DFT results

formula, space group, system, theory, result, experimental value
Ti2TaRu4Si, #123, -, r2SCAN, formation energy -0.8 eV per atom, -
Li5GeAs3, #44, -, r2SCAN, volume 18 Å³ per atom, -
Mn2CoZnC, #123, -, PBE, magnetic moment 0.0 μB per atom, -
BaHfCl6, #148, -, r2SCAN+rVV10, theoretical band gap 4.5 eV, -
SrRh2Bi2, #154, -, PBEsol, magnetic moment 0.0 μB per atom, -
Li2Cu2Co5O10, #164, compare: mixture, RPBE, volume in RPBE 10.05 Å³ per atom; formation energy in RPBE -0.992 eV per atom; largest moment on an atom in RPBE 0.35 μB, -
AgGaCl5, #12, -, r2SCAN+rVV10, magnetic moment 0.0 μB per atom, -
CsCuMnF5, #74, -, r2SCAN+U, formation energy -2.6 eV per atom, -
Gd6NiSb2, #189, -, PBE, formation energy -0.7 eV per atom, -
Nb, Im-3m, -, PBE, magnetic moment 0.0 μB per atom, -
La6MgInC2, #225, -, r2SCAN+rVV10, volume 29 Å³ per atom, -
ScAg4, #87, -, r2SCAN, formation energy -0.2 eV per atom, -
rhombohedral chromium(III) chloride, -, "double counting: following, kelvin: 600", PBEsol+DMFT at 600 K, "magnetic ions' share of the states at the poorer edge of the gap by DMFT, taken as 0 if there is no gap or a wide band sets it 67 %; mean lasting moment of the Cr atoms by DMFT 3.0 μB", -
NaCdAs, #129, -, r2SCAN, theoretical band gap 0.3 eV, -
Ti2TaMnOs4, #139, -, r2SCAN, shear modulus 149 GPa; Young's modulus 377 GPa, -
FeOsO4, #13, -, r2SCAN, largest atomic moment 3.69 μB; magnetisation 0.37 T; size of the spin polarisation at Fermi level 27 %; lead of parallel spins over the best other order 21 meV per magnetic atom, -
Fe15Si8O32, C2/m, -, r2SCAN+U, density 4.72 g/cm³; energy above competing phases 30 meV/atom, -
BaNiC2, P4/nmm, -, r2SCAN+rVV10, volume 21 Å³ per atom, -
Cs2PdO2, Immm, -, PBE, formation energy -0.9 eV per atom, -
BaInAlSe4, Ama2, -, HSE06, theoretical band gap 3.4 eV, -
K3Mg2Ti2F13, #139, -, r2SCAN+U, theoretical least direct gap 2.35 eV, -
Eu2TeI2, P-3m1, -, r2SCAN+rVV10, magnetic moment 2.8 μB per atom, -
MnCoGa2, #136, -, r2SCAN, largest atomic moment 3.85 μB; magnetisation 0.91 T; size of the spin polarisation at Fermi level 10 %; lead of parallel spins over the best other order 11 meV per magnetic atom, "MnCoGa2 (Fm-3m): saturation moment per atom = 0.335 μB (5 K, magnetometry)"
monoclinic CaGe2O5, -, -, r2SCAN, volume 11 Å³ per atom, CaGe2O5 (P1): volume = 11.28 Å³/atom (diffraction)